When a neutral N interstitial in TiTaAl6 in Cmmm (32-atom cell, from the pure elements) is calculated with rSCAN (remark: doubtful: it includes the strain energy of another functional's geometry), the defect formation energy is -0.13 eV.
When orthorhombic GeS in Pnma is calculated with DFT (r2SCAN), the calculated band gap is 1.51 eV. In the lab, it shows a band gap of 1.77 eV (298 K).
When the MoTi(100) surface in Cmmm (6.3 Å thick layer) is calculated with DFT (PBE), the mean distance to the nearest neighbour is 2.583 Å, the distance between the film's outermost nuclei is 4.659 Å and the shortest distance between two atoms is 2.581 Å.
We ran MACE-MPA-0 (machine-learned potential) on ZnPtTi$_2$ in P4mm and found that its shear modulus (Hill average) is 51.14 GPa, its Young's modulus (Hill average) is 136.2 GPa, its elastic constant C11 is 170.8 GPa, its elastic constant C12 is 140.3 GPa, its elastic constant C13 is 108.9 GPa and its elastic constant C33 is 161.9 GPa.
We ran DFT (r2SCAN) on a Lu substitutional on Ca in CaCsCl$_3$ in Cmmm (-1.5% biaxial strain in the (110) plane (indexed on the ordered cell), 1 in 6) (remark: doubtful) and found that its net spin moment of the cell is 0.920 μB.
When an ultrathin sheet of PtSnSe$_4$ in P2$_1$/m (1L) is calculated with rev-vdW-DF2, the mean distance to the nearest neighbour is 2.584 Å, the height between the outermost atoms is 3.257 Å, the lattice constant a is 3.784 Å and the lattice constant b is 13.01 Å.
We ran HSE06@PBE on vacancy-ordered double perovskite SnCs$_2$Cl$_6$ and found that its calculated smallest direct gap is 4.029 eV. Measurements on it find an optical gap of 4.4 eV (cubic vacancy-ordered perovskite, powder, optical absorption).
We ran PBE+D3(BJ) on an ultrathin sheet of ZrHf$_2$S$_6$ in C2/m (1L) and found that its mean distance to the nearest neighbour is 2.542 Å, its height between the outermost atoms is 2.918 Å, its lattice constant a is 3.623 Å and its lattice constant b is 18.82 Å.